DFT results

At the WC level, MgZn2S2Se [I-4m2, No. 119] (remark: doubtful: it includes the strain energy of another functional's geometry) shows an enthalpy of formation of -0.96 eV per atom.
According to HSE06, Y6InSnC2 [Fm-3m, No. 225] has an enthalpy of formation of -0.76 eV per atom.
According to r²SCAN, MgCdZnO3 [P3m1] (at 15 GPa) has a lattice parameter a of 3.185 angstrom, a c-axis length of 8.194 angstrom, a ρ_calc of 5.770 g/cm^3, a mean nearest-neighbour distance of 1.938 angstrom, a distance from cadmium to the closest atom in its first coordination shell of 2.118 angstrom and a distance from cadmium to the furthest atom in its first coordination sphere of 2.126 angstrom.
At the HSE06 level, TlAlNAs [R3m, No. 160] shows an enthalpy of formation of 0.05 eV per atom.
At the r²SCAN level, Ti2Sn3C5 [R3m, No. 160] (remark: doubtful) shows a lattice thermal conductivity κ_L along c at room temperature of 24.83 W/mK.
At the HSE06 level, ZrCu2 [Cmcm] (remark: without LO-TO splitting) shows a highest phonon wavenumber at q = 0 (without LO–TO splitting) of 208 cm-1.
At the r²SCAN level, TiFe2Cr [P4/mmm, No. 123] (remark: doubtful) shows an electronic DOS in a window of about ±0.2 eV centered on the Fermi energy of 0.716 states/eV per atom, an average v_F of 2.910 10⁵ m/s, a degree of spin polarisation around E_F of 29.35 % and a maximum local spin moment of 2.501 μB.
According to HSE06, PtGaF6 [C2/m, No. 12] (remark: doubtful: it includes the strain energy of another functional's geometry) has an enthalpy of formation of -1.83 eV per atom.
At the PBEsol level, Y3Zn2Ga [P4/mmm, No. 123] shows an elastic stiffness c33 of 99.96 GPa, an elastic stiffness c44 of 55.68 GPa, a directionally averaged bare plasma frequency of 3.472 eV, an ab-plane unscreened plasma frequency of 3.580 eV, an intraband plasma energy for polarisation parallel to the c axis of 3.245 eV and a bulk resistivity × MFP, directional mean of 15.95 10⁻¹⁶ Ω m².
At the HISS level, Fe2PtPd [P4/mmm, No. 123] (remark: doubtful: it relaxed to a cell whose proportions differ from the given one's by over 8%) shows a calculated band-gap energy of 0.00 eV.
At the PBEsol level, LaY3Sb2Se2 [Pm] shows a lowest zone-center optical phonon frequency (negative if imaginary) of 64.36 cm-1.
At the r²SCAN level, Zn3SSe2 [I-4m2] (remark: doubtful) shows a lattice thermal conductivity κ_L along c at room temperature of 14.01 W/mK.
At the PBEsol+DMFT level, Ru2IrSi3 [P4/mmm, No. 123] shows a largest persistent d-electron local moment in the paramagnet of 0.090 μB, a largest equal-time local magnetic moment of any d shell of 1.407 μB and a quasiparticle mass enhancement factor m*/m_b of 1.047.
At the LDA level, LuSbO4 [Cmmm, No. 65] shows a m_e* of 0.28 m_e.
At the HISS level, SrNiRuGe2 [I-4m2, No. 119] shows a lowest zone-center optical phonon frequency (negative if imaginary) of 133.6 cm-1.
At the HSE06 level, ordered Hg0.5Zn0.5Se0.5Te0.5 [P3m1, No. 156] shows an enthalpy of formation of -0.48 eV per atom.
At the PET-OMat-S (machine-learned potential) level, ordered Cs0.5Rb0.5HCl2 [I422, No. 97] shows a G_Hill of 5.15 GPa, a Hill-averaged Young's modulus of 13.34 GPa, an elastic stiffness c11 of 17.68 GPa, an elastic stiffness c12 of 10.72 GPa, an elastic stiffness c13 of 6.38 GPa and an elastic stiffness c33 of 16.38 GPa.
According to LDA, alpha-Sn [Fd-3m, No. 227] (+2.4% (001) biaxial strain) has a V/N of 34.7 Å³ per atom. As measured, unstrained Sn (Fd-3m) has a volume of 34.19 Å³/atom (diffraction).
According to r²SCAN, Ta5Mo [P4/mmm, No. 123] has a V/N of 17.6 Å³ per atom.
At the PET-OMat-S (machine-learned potential) level, MnCo2Pd [P4mm, No. 99] (under 9 GPa) (remark: without LO-TO splitting) shows a highest phonon wavenumber at q = 0 (without LO–TO splitting) of 275 cm-1.
According to HISS, Cd4O3S [I-42m, No. 121] (under 12 GPa) has a calculated min. direct gap of 2.305 eV.
At the HSE06 level, HfW2O8 [C2/m, No. 12] shows a calculated min. direct gap of 5.135 eV.
According to r²SCAN, SrBaMgPAs [Cmc21, No. 36] has a hole effective mass (harmonic mean over directions) of 0.517 m_e and a highest Γ-point phonon frequency of the simulation cell of 289.7 cm-1.
At the r²SCAN level, ordered Sc0.2Ga0.8N [I4/m, No. 87] (remark: without LO-TO splitting) shows a highest phonon wavenumber at q = 0 (without LO–TO splitting) of 659 cm-1.